Simulation summary

At the mBEEF level, LiSbO3 in R-3c shows a theoretical band gap of 2.67 eV.

At the r²SCAN level, ZrCoNiZn in F222 (+1.5% equibiaxial strain in (110)) shows a density of states within about 0.2 eV of the Fermi level of 0.549 states/eV per atom, a mean Fermi velocity of 3.659 10⁵ m/s, an energy relative to the unstrained cell of 4.638 meV/atom and a mean in-plane stress, positive in tension of 3.899 GPa.

At the vdW-DF-cx level, MgRuIn in Amm2 shows a density of states within about 0.2 eV of the Fermi level of 0.437 states/eV per atom.

Measurements on unstrained VMnFeGa (alloy, disordered L2_1-type Heusler, Fe/Mn mixed 50:50, Fm-3m) find a saturation moment per atom of 0.23 μB (5 K, isothermal magnetization). At the rVV10 level, VMnFeGa in F-43m (ε_[111] = +1.2%, uniaxial) shows a net magnetic moment of 0.23 μB per atom.

At the SG4 level, HfTa2C in Cmmm (+2% uniaxial strain along [100]) shows a density of states within about 0.2 eV of the Fermi level of 0.502 states/eV per atom, a mean Fermi velocity of 4.209 10⁵ m/s, an energy relative to the unstrained cell of 6.160 meV/atom and a uniaxial stress, positive in tension of 6.216 GPa.

At the PET-MAD-S 1.6 (machine-learned potential) level, TaMoW2 in Fm-3m shows a bulk modulus of 205 GPa.

At the r²SCAN level, Ta3Nb in Cmcm shows a lattice constant a of 6.629 Å, a lattice constant b of 9.336 Å, a lattice constant c of 4.675 Å, a density of 14.60 g/cm³, a mean distance to the nearest neighbour of 2.848 Å and a shortest distance from Ta to its first shell of neighbours of 2.847 Å.

At the GGA-PBEsol level, MnNi2Bi3S6 in C2/m shows a density of 6.897 g/cm³, a mean distance to the nearest neighbour of 2.412 Å, a lattice constant a of 5.896 Å, a lattice constant b of 10.23 Å, a lattice constant c of 8.185 Å and a β of the conventional cell of 104.7 °.

At the HSE06 level, LaY2RhPd2Al3 in Amm2 shows a density of states within about 0.2 eV of the Fermi level of 0.497 states/eV per atom.

According to PET-OMAD-S (machine-learned potential), SrBi2SnO6 in R3 (-1.6% equibiaxial strain in (10-10)) has an energy relative to the unstrained cell of 1.469 meV/atom and a mean in-plane stress, positive in tension of -0.910 GPa.

At the r²SCAN level, NaSr2Fe2N3 in C2/c (ε_[100] = -4.5%, uniaxial) shows a lattice constant a of 6.210 Å, a lattice constant b of 11.50 Å, a lattice constant c of 7.213 Å, a density of 4.539 g/cm³, a mean distance to the nearest neighbour of 2.116 Å and a shortest distance from Fe to its first shell of neighbours of 1.861 Å.

At the PBEsol+DMFT level, HgNiC4N4S4 in I-4 shows a largest lasting moment of a d shell in the paramagnet of 1.817 μB and a largest instantaneous moment of a d shell of 1.891 μB.

According to r²SCAN, Co3PtAl4 in Pmmm (lattice parameters set to Ru3PtAl4 values) has a net magnetic moment of 0.26 μB per atom.

Measurements on CaCd2P2 (P-3m1) find a volume of 22.28 Å³/atom (diffraction). At the PET-MAD-S 1.6 (machine-learned potential) level, CaCd2P2 in P-3m1 shows a volume of 22.4 Å³ per atom.

At the OFR2 level, Zr8Cu2AsP in P4/m (at p = 10 GPa) shows a density of states within about 0.4 eV of the Fermi level of 0.823 states/eV per atom.

At the rev-vdW-DF2 level, MoSSe in Pm shows a formation energy of -0.73 eV per atom.

According to HSE06, Ba2CoLiN in P4/mmm (remark: without LO-TO splitting) has a highest zone-center phonon frequency of 720 cm⁻¹.

As measured, HgTe (F-43m) has a formation enthalpy of -33.89 kJ/mol, or -0.1756 eV/atom. According to GGA-PBEsol, HgTe in P6422 has a formation energy of -0.08 eV per atom.

At the r²SCAN level, Cd3SbI3 in Pm-3m shows a volume of 32.6 Å³ per atom.

At the MACE-MPA-0 (machine-learned potential) level, Ti3Re8Al in P3m1 shows a lowest optical phonon at the zone centre (negative if imaginary) of 49.80 cm⁻¹.

According to r2SCAN+D3(BJ), YSiTe3 in P-31m has a mean electron effective mass of 0.44 electron masses.

At the MACE-MPA-0 (machine-learned potential) level, SrPtO3 in Imma shows a lowest optical phonon at the zone centre (negative if imaginary) of 13.96 cm⁻¹.

According to PET-OMAD-S (machine-learned potential), Pd8Sn3 in C2/m (ε_[100] = +3%, uniaxial) has a volume of 15.9 Å³ per atom.

At the OFR2 level, Ni2Co3Ru5 in Amm2 (Amm2 ordering, 40% unlike pairs) (remark: doubtful: the average over energy may be far from the value at the Fermi level itself, and can even change the other way) shows a density of states within about 0.2 eV of the Fermi level of 1.246 states/eV per atom.

At the rev-vdW-DF2 level, HfTiZr4Si4 in P4/m (+2% equibiaxial strain in (001)) shows a theoretical band gap of 0.00 eV.

According to r²SCAN, Ir3Au in R-3m has a density of states within about 0.2 eV of the Fermi level of 0.888 states/eV per atom, a mean Fermi velocity of 5.423 10⁵ m/s and an energy relative to the I4/mmm structure of -169.8 meV/atom.

At the r²SCAN level, NbAuIn in P63/mmc (lattice parameters set to NbAuAl values) shows a bulk modulus of 257 GPa.

At the MACE-MPA-0 (machine-learned potential) level, FeCd2Al3Ga3 in P-62m shows an elastic constant C11 of 45.98 GPa, an elastic constant C12 of 75.93 GPa, an elastic constant C13 of 35.07 GPa, an elastic constant C33 of 55.03 GPa and an elastic constant C44 of -0.74 GPa.

According to HSE12s, C2H4Sb4 in P21/c (-1% equibiaxial strain in (010)) has a theoretical band gap of 0.00 eV.

According to GGA-PBEsol, Au4Pd4Ge in I4/mmm has a volume of 15.8 Å³ per atom.

At the PET-OMat-S (machine-learned potential) level, Hf4MgC2As in P-6m2 shows a shear modulus (Hill average) of 67.18 GPa, a Young's modulus (Hill average) of 169.8 GPa, an elastic constant C11 of 239.2 GPa, an elastic constant C12 of 70.38 GPa, an elastic constant C13 of 61.87 GPa and an elastic constant C33 of 214.9 GPa.

At the HISS+SOC level, Nb2SSeTe2 in P3m1 (+0.5% equibiaxial strain in (0001)) shows a density of states within about 0.4 eV of the Fermi level of 0.465 states/eV per atom.